DFT results

With HSE06 hybrid DFT, we obtain for magnesium zirconium nitride (Mg$_{2}$ZrN$_{2}$) (P-3m1) (ε_[0001] = -2%, uniaxial) a wavenumber of the lowest-lying optical phonon at the Brillouin zone centre (negative if imaginary) of 167.7 cm⁻¹.

With r2SCAN meta-GGA, we obtain for cubic manganese hexafluorozirconate (Fm-3m) (+1% (001) biaxial strain, out-of-plane dimension fixed) a magnetic moment of 0.62 μ_B/atom.

With r2SCAN meta-GGA, we obtain for Pd$_{6}$In$_{3}$Hf$_{2}$Ga intermetallic (Cmmm) a wavenumber of the lowest-lying optical phonon at the Brillouin zone centre (negative if imaginary) of 36.32 cm⁻¹.

Calculations on cadmium magnesium sulfide (Cd$_{2}$Mg$_{5}$S$_{7}$) (R3m) with GGA-PBEsol yield an elastic-constant Debye temperature T$_{D}$ of 290.8 K.

Calculations on Mn$_{3}$FeNi$_{2}$ intermetallic (P4/mmm) with PET-OMat-S (machine-learned potential) yield an atomic volume of 12.1 A^3/atom.

With GGA-PBEsol, we obtain for Cd$_{6}$Te$_{5}$Se (P31m) (remark: doubtful) a mean high-frequency relative permittivity of 8.627, an orientation-averaged phonon thermal conductivity at room temperature of 4.088 W/(m·K), a basal-plane (⊥ c) lattice thermal conductivity at room temperature of 3.980 W/(m·K), a lattice thermal conductivity κ$_{L}$ along c at room temperature of 4.303 W/(m·K), an isotopically pure lattice thermal conductivity κ$_{pure}$ at room temperature, averaged over x, y and z of 4.127 W/(m·K) and a polarization-averaged long-wavelength refractive index of 2.937.

Experimentally, SrCN2 (R-3m) at ambient pressure has a volume of 17.12 Å³/atom (293 K, diffraction). Calculations on β-strontium carbodiimide (R-3m) (at a pressure of 6 GPa) with PET-OMat-S (machine-learned potential) yield an atomic volume of 16.1 A^3/atom.

Calculations on Ga5As4Sb (Imm2) with r2SCAN meta-GGA (remark: without LO-TO splitting) yield a top zone-centre optical mode of 264 cm⁻¹.

Calculations on GaZn$_{2}$PN$_{4}$ (I-4) with optPBE-vdW yield a bulk modulus B of 175 GPa.

Calculations on ZrCu$_{2}$Ga intermetallic (P6$_{3}$/mmc) with r2SCAN meta-GGA yield an electronic density of states near the Fermi level (within about 0.2 eV) of 0.421 states/eV per atom.

With BEEF-vdW, we obtain for hafnium titanium aluminum boride (HfTi$_{2}$AlB) (P4/mmm) (same cell size and shape as HfTi$_{2}$InB) a wavenumber of the lowest-lying optical phonon at the Brillouin zone centre (negative if imaginary) of 148.5 cm⁻¹.

With GGA-PBEsol, we obtain for Ag$_{2}$TeI$_{4}$ (I4/m) (-0.8% (100) biaxial strain) an atomic volume of 34.2 A^3/atom.

With r2SCAN meta-GGA, we obtain for trimagnesium dinitride (Mg$_{3}$N$_{2}$) (R-3c) (at a pressure of 4 GPa) a wavenumber of the lowest-lying optical phonon at the Brillouin zone centre (negative if imaginary) of 235.8 cm⁻¹, an orientation-averaged phonon thermal conductivity at room temperature of 19.63 W/(m·K), a basal-plane (⊥ c) lattice thermal conductivity at room temperature of 19.12 W/(m·K), a lattice thermal conductivity κ$_{L}$ along c at room temperature of 20.64 W/(m·K) and an isotopically pure lattice thermal conductivity κ$_{pure}$ at room temperature, averaged over x, y and z of 20.59 W/(m·K).

With PBEsol+D3(BJ), we obtain for GePb3C3Sn (Cm) an electronic density of states near the Fermi level (within about 0.4 eV) of 0.107 states/eV per atom.

Calculations on GaInCu$_{2}$Se$_{3}$S (Cm) with GGA-PBEsol yield a polycrystalline shear wave velocity of 2.222 km s⁻¹ and an elastic-constant Debye temperature T$_{D}$ of 265.3 K.

Calculations on BaAg2SiSe2Te2 (C2) with r2SCAN meta-GGA yield a formation energy per atom of -0.78 eV/atom.

With DFT-LDA, we obtain for tin lead silicide (Sn$_{2}$PbSi$_{5}$) (Cmm2) a theoretical energy gap of 0.00 eV.

With r2SCAN meta-GGA, we obtain for Zn$_{4}$BeS$_{3}$Se$_{2}$ (R3m) a formation energy per atom of -0.93 eV/atom.

With HSE06 hybrid DFT, we obtain for HgCs$_{2}$ClBr$_{3}$ (Immm) (+1% (100) biaxial strain) a theoretical energy gap of 2.19 eV.

Calculations on Zr$_{4}$ZnSn intermetallic (I422) with PET-OMat-S (machine-learned potential) yield a wavenumber of the lowest-lying optical phonon at the Brillouin zone centre (negative if imaginary) of 61.24 cm⁻¹.

Calculations on rubidium strontium lead selenide (Rb$_{2}$SrPb$_{2}$Se$_{4}$) (C2/m) with DFT-LDA yield a CBM effective mass of 0.30 m₀.

With CAM-B3LYP, we obtain for elemental fluorine (F) (P6$_{3}$/m) (at a pressure of 4 GPa) a theoretical energy gap of 10.09 eV.

Calculations on lanthanum yttrium molybdenum nitride (LaYMo$_{2}$N$_{6}$) (Pm) with r2SCAN meta-GGA yield an ω$_{max}$(Γ) of the simulation cell of 943.8 cm⁻¹.

Calculations on mercury zinc telluride (HgZnTe$_{2}$) (P-4m2) with LAK (remark: doubtful: it includes the strain energy of another functional's geometry) yield a formation energy per atom of -0.29 eV/atom.

Calculations on LaYPdGa intermetallic (Amm2) with GGA-PBEsol (remark: without LO-TO splitting) yield a top zone-centre optical mode of 178 cm⁻¹.

When La2Si2O7 (monoclinic, P21/c) is measured, the density is 4.85 g/cm³. With r2SCAN meta-GGA, we obtain for La2Si2O7 (C2/m) a density of 4.580 g/cm^3, an average nearest-neighbour interatomic distance of 1.771 Å, a unit-cell edge length a of 7.269 Å, a length of lattice vector b of 9.491 Å, a unit cell dimension c of 4.772 Å and an interaxial angle β in the conventional cell of 100.8 deg.

With HSE06 hybrid DFT, we obtain for FeSr$_{2}$O$_{2}$F$_{2}$ (I4/mmm) a formation energy per atom of -2.98 eV/atom.

Calculations on SrLaAgGe (F-43m) with GGA-PBEsol yield an electrical resistivity at 300 K of 22.1 μΩ cm.

With HSE03, we obtain for Ti$_{4}$NiPd intermetallic (P4/mmm) an atomic volume of 15.2 A^3/atom.

Calculations on berndtite (stannic sulfide) (P-3m1) (+0.8% (10-10) biaxial strain) with HSE06+D3 yield an atomic volume of 23.7 A^3/atom.

With optB88-vdW, we obtain for Zr$_{4}$SeS (C2/m) an electronic density of states near the Fermi level (within about 0.4 eV) of 0.614 states/eV per atom.

Calculations on AgLaOSe (P4/nmm) with MACE-MPA-0 (machine-learned potential) yield an atomic volume of 20.1 A^3/atom.